First-principles data

K3LaV2O8 (space group C2/m)
functional: hybrid DFT (HSE06)
calculated VBM–CBM gap: 5.1 eV

CdZnSeS (space group R3m)
functional: r2SCAN+rVV10
calculated VBM–CBM gap: 1.6 eV
lab value: Cd0.5Zn0.5S0.5Se0.5 (wurtzite, P63mc): band gap = 2.45 eV (film, 300 K, optical transmission)

NiZrS2 (space group P3m1)
functional: hybrid DFT (HSE06)
calculated VBM–CBM gap: 0.7 eV

Cs6LaSc(AsO4)4 (space group C2/m)
functional: PBE0
calculated VBM–CBM gap: 6.5 eV

LiCu4Cl5 (space group I-4)
functional: r2SCAN+rVV10
calculated VBM–CBM gap: 1.5 eV

Ti3Ru5Ge2 (space group R-3m)
functional: DFT (r2SCAN)
calculated VBM–CBM gap: 0.3 eV

LiIO3 (space group R-3)
functional: HSE06+D3
calculated VBM–CBM gap: 4.7 eV
lab value: LiIO3 (P63): optical gap = 4.0 eV (single crystal, approximate one-photon absorption edge)

Re2Ir2B5 (space group P6_3/mmc)
functional: DFT (r2SCAN)
calculated VBM–CBM gap: 0.0 eV

Mg3PdGe4O12 (space group P1)
functional: DFT (r2SCAN)
calculated VBM–CBM gap: 1.5 eV

BaPtCu (space group P6_3/mmc)
functional: DFT (r2SCAN)
calculated VBM–CBM gap: 0.0 eV

Tl12Sb4Te3S9 (space group R3)
functional: HSE06+D3
calculated VBM–CBM gap: 0.8 eV

Nb2WTc (space group Fm-3m)
functional: r2SCAN+rVV10
calculated VBM–CBM gap: 0.0 eV

Tl3TaSe4 (space group I-43m)
functional: hybrid DFT (HSE06)
calculated VBM–CBM gap: 2.8 eV

PbSi2O6 (space group P-31m)
functional: hybrid DFT (HSE06)
calculated VBM–CBM gap: 2.7 eV

ZrCuAuSn (space group P6_3mc)
functional: DFT (r2SCAN)
calculated VBM–CBM gap: 0.0 eV

K3NaMo2O8 (space group C2/c)
functional: DFT (r2SCAN)
calculated VBM–CBM gap: 4.9 eV

KBaCa2Sb2F (space group P4/nmm)
functional: DFT (r2SCAN)
calculated VBM–CBM gap: 1.7 eV

AsClF4 (space group P1)
functional: hybrid DFT (HSE06)
calculated VBM–CBM gap: 5.6 eV

WSiO5 (space group P321)
functional: hybrid DFT (HSE06)
calculated VBM–CBM gap: 3.7 eV

CdCl2 (space group R-3m)
functional: DD-RSH-CAM with spin-orbit coupling
calculated VBM–CBM gap: 6.6 eV
lab value: band gap = 6.4 eV (single crystal, near-normal-incidence reflectance)

Li3(SO4)I (space group P6_3mc)
functional: DFT (r2SCAN)
calculated VBM–CBM gap: 5.2 eV

NbVC2 (space group R-3m)
functional: DFT (r2SCAN)
calculated VBM–CBM gap: 0.0 eV

Li3Ca3Cu2P2 (space group R3m)
functional: DFT (r2SCAN)
calculated VBM–CBM gap: 0.0 eV

LiLuO2 (space group R-3m)
functional: hybrid DFT (HSE06)
calculated VBM–CBM gap: 6.0 eV